Calculations on Al2AsSb (space group R3m) (-2% uniaxial strain along [11-20]) with optB88-vdW yield a volume of 26.6 Å³ per atom.
Calculations on Ag2Co7Sn3 (space group P3m1) with PBEsol yield a volume of 13.9 Å³ per atom.
Calculations on Ag2In (space group P63/mmc) with PBEsol yield a volume of 18.4 Å³ per atom.
Calculations on rhombohedral SbI3 (space group R-3) (under biaxial strain of -0.5% in the (0001) plane) with PBE+D3(BJ) yield a volume of 40.1 Å³ per atom. Measurements on unstrained SbI3 (R-3) find a volume of 42.20 Å³/atom (diffraction).
Calculations on ordered Sn1.5Si0.5Pb (space group P3m1) with LDA yield a volume of 31.9 Å³ per atom.
Calculations on Cd2HgZnS4 (space group P3m1) (P3m1 ordered phase, 30% dissimilar pairs) with PBEsol yield a volume of 23.5 Å³ per atom.
With PBEsol, we obtain for NbSi3C4 (space group P3m1) a volume of 11.3 Å³ per atom.
Calculations on TiWO4 (space group I-4m2) with PET-MAD-S 1.6 (machine-learned potential) yield a volume of 11.1 Å³ per atom.
With PBE, we obtain for InBPAs (space group R3m) a volume of 20.0 Å³ per atom.
Calculations on Ni2Ge (space group P6_3/mmc) (at 3 GPa) with MACE-MPA-0 (machine-learned potential) yield a volume of 11.7 Å³ per atom.
Calculations on Cu2SnMoSe6 (space group R3) with PBE yield a volume of 22.9 Å³ per atom.
Calculations on MgPbO2 (space group Amm2) (under biaxial strain of -0.5% in the (010) plane) with PBEsol yield a volume of 14.0 Å³ per atom.